Simulation summary

CdI2-type nickel dioxide, uniaxial strain ε = +1.6% along [1-100] by HSE06+D3 => cell volume per atom 10.2 Å^3/atom
Co3 Ni3 Pd1 Pt1 (space group Fmmm, orthorhombic) by EAM (force field) => cell volume per atom 11.9 Å^3/atom
delafossite copper indium oxide, uniaxial strain ε = -1% along [1-100] by LDA => cell volume per atom 13.3 Å^3/atom [measured: unstrained CuInO2 (R-3m): volume = 13.60 Å³/atom (diffraction)]
Ba3 Pb4 (space group Immm, orthorhombic) by r2SCAN => cell volume per atom 41.0 Å^3/atom
Ba2 O6 Sr1 W1 (space group C2/m, monoclinic), +0.75% equibiaxial strain in (010) by PBEsol => cell volume per atom 15.8 Å^3/atom
Fe2 Mn1 Pd1 (space group Fm-3m, cubic), under an applied pressure of 20 GPa by MS-PBEl => cell volume per atom 11.6 Å^3/atom
Mg1 S6 Se1 Zn6 (space group R3m, rhombohedral), -2% equibiaxial strain in (0001) by PET-OMat-S+D3(BJ) (machine-learned potential) => cell volume per atom 19.7 Å^3/atom
Al1 Co6 Ga5 (space group Cmmm, orthorhombic) by PBEsol => cell volume per atom 11.4 Å^3/atom
Li2 O8 Ti3 Zn1 (space group P213, cubic) by PBEsol => cell volume per atom 10.3 Å^3/atom
Al1 Co2 Cu1 Ga1 Ti1 (space group Amm2, orthorhombic) by PET-OMat-S (machine-learned potential) => cell volume per atom 12.8 Å^3/atom
Ba2SiO4 (space group P21/m), -1.2% biaxial strain in the (100) plane by HSE06 => cell volume per atom 17.8 Å^3/atom [measured: unstrained Ba2SiO4 (Pnma): volume = 15.84 Å³/atom (diffraction)]
graphite (carbon) (space group P63/mmc, hexagonal), uniaxial strain ε = -0.75% along [1-100] by r2SCAN+rVV10 => cell volume per atom 8.6 Å^3/atom [measured: unstrained C (P63/mmc): volume = 8.82 Å³/atom (diffraction)]